HfTiAsSb in P6_3mc
functional: DFT-PBEsol
elastic constant C33: 162.9 GPa
elastic constant C44: 102.9 GPa
Poisson's ratio from the Hill-averaged bulk and shear moduli: 0.294
polycrystalline longitudinal sound velocity: 4.528 km/s
polycrystalline transverse sound velocity: 2.444 km/s
θ_D from elastic constants: 297.4 K

Zr3Pt2NiSi3 in P3m1, fixed Ti3Pt2NiSi3 cell
functional: PET-OMat-S (machine-learned potential)
bulk modulus B_0: 240 GPa

Zn2Cd2SSeTe2 in Amm2
functional: GLLB-SC
computed E_g^dir: 1.227 eV

strontium tin oxide (SrSnO3) in Imma
functional: DFT-HSE06
computed E_gap: 3.49 eV
lab value: SrSnO3 (orthorhombic, Pnma): optical gap 3.88 eV (powder, UV-Vis reflectance)

SrCaMn8As4 in P2/m
functional: DFT-HSE06
remark: doubtful: the result may owe much to the strain of another method's geometry
total magnetic moment per atom: 2.34 μB/atom

Zn3Lu4Ga in P4/mmm
functional: PET-OMAD-S (machine-learned potential)
G_Hill: 35.65 GPa
Hill-averaged Young's modulus: 92.28 GPa
elastic constant C11: 102.4 GPa
elastic constant C12: 59.53 GPa
elastic constant C13: 61.69 GPa
elastic constant C33: 102.0 GPa

Pd3Te8 in R-3, at 4 GPa
functional: SCAN
N(E) within ~0.4 eV of E_F: 0.478 states/eV per atom

Ni3Au in I4/mmm, fixed Ni3Cu cell
functional: DFT-r2SCAN
total magnetic moment per atom: 0.44 μB/atom
lab value: unstrained Ni0.75Au0.25 (alloy, Fm-3m): saturation moment per atom 0.32 μB (quenched solid solution, from saturation magnetisation extrapolated to 0 K)

UCoGa in P-62m, under biaxial strain of +0.8% in the (0001) plane
functional: MACE-MPA-0 (machine-learned potential)
cell volume per atom: 16.8 Å³ per atom

CoGaGe in P4/nmm, under biaxial strain of +2.4% in the (001) plane
functional: MACE-MPA-0 (machine-learned potential)
E_strain: 9.843 meV atom⁻¹
average of the two in-plane principal stresses (tension taken as positive): 4.359 GPa

PbZrS3 in Pm-3m
functional: AFQMC
cell volume per atom: 24.3 Å³ per atom
lab value: PbZrS3 (Pnma): volume 23.63 Å³/atom (diffraction)

Sr3PbSn2O9 in P-3m1
functional: DFT-r2SCAN
computed E_gap: 0.91 eV

Fe6Al2O in Fm-3m
functional: DFT-PBEsol
remark: without LO-TO splitting
highest phonon wavenumber at q = 0 (without LO–TO splitting): 439 cm-1

SiN2 in Pa-3, +2.4% uniaxial strain along [001], other dimensions held
functional: DFT-HSE06
nearest-neighbor distance averaged over all atoms: 1.603 Å
d_min(N–first shell): 1.461 Å
maximum first-shell N–neighbour separation r_max: 1.461 Å

ZrCo3B2 in P6/mmm
functional: DFT-PBEsol
N(E) within ~0.2 eV of E_F: 0.547 states/eV per atom

Zn2In2S5 in R3m, biaxially strained by -2.25% in the (11-20) plane, cell otherwise fixed
functional: r2SCAN+D3(BJ)
E_strain: 10.89 meV atom⁻¹
average of the two in-plane principal stresses (tension taken as positive): -3.658 GPa

Sr3Sn2GeF18 in R32
functional: PBEsol+D3
computed E_gap: 5.39 eV

Ge7SiC4 in P3m1
functional: DFT-PBEsol
computed E_gap: 0.00 eV

NaAu3HfTe4 in P-43m, under biaxial strain of +2.4% in the (001) plane
functional: DFT-r2SCAN
cell volume per atom: 31.6 Å³ per atom

CO2 in C2221
functional: HSE06+BSE
E_b^exc of the direct-exciton ground state: 1.381 eV
lowest dipole-allowed exciton energy: 7.878 eV
n_BSE(589 nm): 1.819
lab value: CO2 (solid, Pa-3): refractive index 1.41 (at 589 nm)

bcc vanadium metal, under biaxial strain of +1% in the (111) plane
functional: TM
cell volume per atom: 13.4 Å³ per atom
lab value: unstrained V (Im-3m): volume 13.86 Å³/atom (diffraction)

Pb2STe in R3m, 38% unlike-species pairs, R3m ordering
functional: DFT-HSE06
cell volume per atom: 30.3 Å³ per atom

La3Pt3Bi4 in I-43d, under biaxial strain of +1% in the (001) plane
functional: DFT-r2SCAN
cell volume per atom: 27.0 Å³ per atom

Pb2CSn in Ama2, biaxially strained by +1.5% in the (001) plane, cell otherwise fixed
functional: DFT-HSE06
N(E) within ~0.2 eV of E_F: 0.275 states/eV per atom